First-principles data

| crystal | symmetry | system | expt. | functional | volume [Å³ per atom] |
|---|---|---|---|---|---|
| Al3Ga3S3Se2Te | P31m | - | - | MACE-MPA-0+D3(BJ) (machine-learned potential) | 24.4 |
| Zn8SeTe7 | P3m1 | -2% biaxial strain in the (10-10) plane | - | PBEsol | 26.6 |
| AlGeO3 | P-31m | - | - | MS-PBEl | 11.8 |
| InVO4 | Cmcm | - | volume = 13.53 Å³/atom (diffraction) | r2SCAN | 13.6 |
| Al2BGaSb4 | Amm2 | - | - | r2SCAN | 26.4 |
| antiperovskite AlCTi3 | - | - | - | LDA | 13.9 |
| HZO | Cmmm | (100) plane strained biaxially by +1.5% | - | PBEsol | 12.9 |
| rutile TiO2 | P42/mnm | - | volume = 10.41 Å³/atom (diffraction) | PBEsol | 10.4 |